With AM05, we obtain for BaIr2As2 (I4/mmm) a calculated band gap of 0.00 eV. Calculations on PuCl3 (P6_3/m) (+1.5% equibiaxial strain in (0001)) with HSE06 (remark: doubtful) yield a calculated band gap of 0.00 eV. With PBEsol, we obtain for CsNbO3 (R3m) a volume of 14.8 Å³/atom. In experiments on CsNbO3 (P21/c), the volume is 18.67 Å³/atom (diffraction). Calculations on LuCoH6 (R-3m) (fixed LaCoH6 cell) with TPSS yield a calculated smallest direct gap of 1.986 eV.